Calculated properties

DFT-r2SCAN gives Co_Ga in D019 Fe3Ga in P6_3/mmc (1 of 6 replaced) a mean density of states in a window of roughly ±0.4 eV centred on EF of 0.705 states/eV per atom, a near-EF spin polarization of -55.12 %, a M_tot per cell of 47.99 μ_B and a maximum local spin moment of 2.775 μ_B.

DFT-HSE06 predicts that Zr_In in In1 S1 in Pnnm (1 of 16 replaced) (remark: doubtful: it relaxed to a cell whose proportions differ from the given one's by over 8%) has a calculated max. energy gap near EF of 1.376 eV and a calculated E_LUMO − E_HOMO of 0.000 eV. In the lab, undoped In1 S1 (orthorhombic, Pnnm) shows a band gap of 2.11 eV (single crystal, 10 K, optical absorption).

DFT-r2SCAN gives HfU3N4 in Pm-3m a mean density of states in a window of roughly ±0.4 eV centred on EF of 1.014 states/eV per atom, a near-EF spin polarization of 57.26 % and a maximum local spin moment of 0.975 μ_B.

HSE06+D3 predicts that a free-standing 2D crystal of S2 Sn1 in R-3m (1L) has a calculated bandgap of 2.5 eV. In the lab, S2 Sn1 (P-3m1) shows a band gap of 2.27 eV (monolayer).

DFT-r2SCAN gives Fe substituting for Ti in D022 TiAl3 in I4/mmm (1 in 9) an energy of substitution of 1.5 eV.

r²SCAN+SOC gives HfTaAg in P4/nmm a mean density of states in a window of roughly ±0.4 eV centred on EF of 0.794 states/eV per atom.

OFR2 predicts that In_Sn in ordered Mg0.5Cd1.5SnO4 in Imm2 (1 of 4 replaced) (remark: doubtful: it includes the strain energy of another functional's geometry) has an energy of substitution of 1.6 eV.

rVV10 predicts that a free-standing 2D crystal of Hf2 P1 Se2 in R-3m (3-layer-thick film) (remark: doubtful) has an E_vac − EF of 5.2 eV.

r²SCAN+D3(BJ) predicts that As2 Hf1 Mg1 in R-3m has a mean atomic volume of 20 Å^3/atom.

DFT-HSE06 gives RhCu2In in I-4m2 a calculated bandgap of 0.0 eV.

DFT-PBEsol gives ordered Hg0.25Mg0.75Te in Cm an electron effective mass m* of 0.08 mₑ.

HSEsol predicts that the (100) surface of Pd3Ag4 in Immm (5.6 Å film) (remark: doubtful) has a mean density of states in a window of roughly ±0.2 eV centred on EF of 0.218 states/eV per atom.

DFT-r2SCAN gives Ge1 La1 N1 Pd1 in P4/nmm a mean atomic volume of 18 Å^3/atom.

mBEEF gives Ir3Al4 in R-3m a mean density of states in a window of roughly ±0.2 eV centred on EF of 0.421 states/eV per atom.

HSEsol predicts that ordered Mg0.5Zn0.5Sc(110) in P4mm (6.6 Å thick) (remark: doubtful: it includes the strain energy of another functional's geometry) has a surface energy of 1.1 J m⁻².

DFT-r2SCAN predicts that the (010) surface of SrAg2GaSn in Imm2 (4.5 Å film) has a surface energy of 0.8 J m⁻².

r²SCAN+D4 predicts that ordered Cd0.8Hg0.2S0.6Te0.4(010) in Cm (8.6 Å thick) has an E_vac − E_VBM of 5.8 eV.

rSCAN predicts that a neutral As vacancy in Si3As4 in P-43m (28-atom cell) has a calculated E_LUMO − E_HOMO of 0.000 eV.

DFT-r2SCAN gives Zr3Pt2NiAl3 in P-62m a formation energy per atom of -1.0 eV atom⁻¹.

DFT-PBEsol gives ordered Hg0.5Zn0.5S0.25Te0.75(010) in Cm (6.5 Å thick) an E_vac − E_VBM of 5.4 eV.

DFT-HSE06 predicts that the (110) surface of MgSn2Sb2 in Cmc21 (9.1 Å film) (remark: doubtful: this k-mesh is coarse for a metal) has an E_vac − E_VBM of 4.2 eV.

WC gives Al1 Ba1 Ga3(100) in I4mm (9.1 Å thick) a mean density of states in a window of roughly ±0.2 eV centred on EF of 0.548 states/eV per atom.

DFT-r2SCAN gives Sn2PbGe2STe4 in P1 an electron effective mass m* of 0.22 mₑ.

DFT-r2SCAN gives La2 Y3(11-20) in R-3m (3.6 Å thick) (remark: doubtful: the cells may differ in a second way, such as a distortion that only some of them made, so their differences needn't come from the stated change) a mean density of states in a window of roughly ±0.2 eV centred on EF of 2.858 states/eV per atom.